Computed values

Calculations on VTi2S3Se3 (P3m1) with PBEsol yield a mean density of states in a window of roughly ±0.2 eV centred on E_F of 0.357 states/eV per atom, a spin polarization around the Fermi energy of 13.34 % and a largest atomic spin magnetic moment of 1.119 μ_B. With PBEsol, we obtain for TiV2MoO6 (R3) (-1.2% biaxial strain in the (11-20) plane) a mean atomic volume of 10 Å3/atom. With HSE06, we obtain for HfZnO3 (R3c) (remark: doubtful: it includes the strain energy of another functional's geometry) a formation enthalpy of -2.7 eV per atom. With PBEsol, we obtain for Cd6MgS7 (R3m) a formation enthalpy of -0.8 eV per atom. With r²SCAN, we obtain for InAgZr2 (Cmmm) (using the Zr2ZnIn cell parameters) a mean density of states in a window of roughly ±0.2 eV centred on E_F of 0.930 states/eV per atom, an avg. Fermi velocity v_F of 4.067 10⁵ m/s, an isotropically averaged Drude plasma energy of 4.921 eV and a direction-averaged ρλ of 9.637 10⁻¹⁶ Ω m². With PET-MAD-S 1.6 (machine-learned potential), we obtain for PdAu (I41/amd) (remark: without LO-TO splitting) a highest optical phonon frequency at Γ of 173 1/cm. Calculations on TaRb2SCl5 (I4mm) with rev-vdW-DF2 yield a bulk elastic modulus of 17 GPa. Calculations on Li2CaAs2 (P-3m1) with BEEF-vdW yield a theoretical energy gap of 0.0 eV. With PET-MAD-S 1.6 (machine-learned potential), we obtain for InScY2N4 (P4/mmm) a lowest zone-centre optic mode frequency (negative when imaginary) of -81.18 1/cm. With PET-OMAD-S (machine-learned potential), we obtain for Ga5As4Sb (R3m) a bulk elastic modulus of 58 GPa. With MS2, we obtain for TiLi2Se3 (Imm2) a mean atomic volume of 24 Å3/atom. Calculations on zinc-blende gallium nitride (F-43m) with PBEsol yield an ε(0) of 11. Experiment gives GaN (F-43m) a static permittivity of 9.4 (zincblende, 300 K). Calculations on SnC2N4 (Pn-3m) with LDA yield a mean atomic volume of 27 Å3/atom. Calculations on TlRhNbLi (F-43m) with r²SCAN yield an electron band mass of 0.36 m0. With DD-RSH-CAM, we obtain for mercury(II) cyanamide (P21/c) (+2.4% strain applied along the [001] axis) a theoretical energy gap of 4.1 eV. Calculations on Zr3NbN4 (Pmmm) with PBEsol yield a formation enthalpy of -1.7 eV per atom. With rMS-RPBEl, we obtain for AlInBa2O5 (Imma) a formation enthalpy of -2.4 eV per atom. Calculations on Al2GaPAs2 (I-4m2) (+2% strain applied along the [001] axis) with vdW-DF3-opt1 yield a strain energy of 2.164 meV/atom and a tension-positive uniaxial stress of 1.609 GPa. With PBEsol, we obtain for CaPt6B2 (P6/mmm) a mean density of states in a window of roughly ±0.2 eV centred on E_F of 0.288 states/eV per atom, a modulus of rigidity (Hill average) of 43.70 GPa, a polycrystalline Young's modulus (Hill) of 121.6 GPa, an elastic stiffness c11 of 279.3 GPa, an elastic stiffness c12 of 145.5 GPa and an elastic stiffness c13 of 104.3 GPa. Calculations on PbTi8Ge3 (Imm2) with r²SCAN yield a formation enthalpy of -0.5 eV per atom. With HSE06, we obtain for AlGaIn2P3As (Cm) a theoretical energy gap of 1.8 eV. Calculations on silicon phosphide (R-3m) (at 4.5 gigapascals) with r²SCAN+D3(BJ) yield a theoretical energy gap of 0.0 eV. Experiment gives SiP (Cmc21) at ambient pressure a band gap of 1.71 eV. Calculations on sodium zinc arsenate (I-4) (+2% strain applied along the [100] axis) with LDA yield a mean atomic volume of 13 Å3/atom. Calculations on In2CdCo6Sc3 (C2/m) with PBEsol yield a formation enthalpy of -0.2 eV per atom. With MGGAC, we obtain for Ta2Nb2CN3 (Pmm2) a theoretical energy gap of 0.0 eV. With HSE06, we obtain for SiGe9 (Cm) a theoretical min. direct gap of 1.033 eV and a harmonic mean of the directional hole effective masses of 0.093 m0. Calculations on La3Cs3S3Te2Se (Cm) with r²SCAN yield a lowest zone-centre optic mode frequency (negative when imaginary) of 42.61 1/cm, an average electronic part of the relative permittivity of 4.895 and an orientationally averaged refractive index in the long-wavelength limit of 2.213. With N12-SX, we obtain for Si5Ge (P21) a theoretical energy gap of 1.6 eV. Calculations on LiKTe (P-6m2) with SevenNet-0 (machine-learned potential) (remark: without LO-TO splitting) yield a highest optical phonon frequency at Γ of 304 1/cm. With PBEsol+DMFT, we obtain for NiK2Cl4 (P4/mmm) (using the K2PtCl4 cell parameters) a max. long-lived d moment (PM state) of 1.835 μ_B and a maximum equal-time d-shell moment of 1.879 μ_B. Calculations on Be2STe (I-42d) with PBEsol+D3(BJ)+SOC (remark: doubtful) yield an electron band mass of 0.34 m0. With rMS-RPBEl, we obtain for La2LuScO6 (P21/c) a theoretical energy gap of 4.4 eV.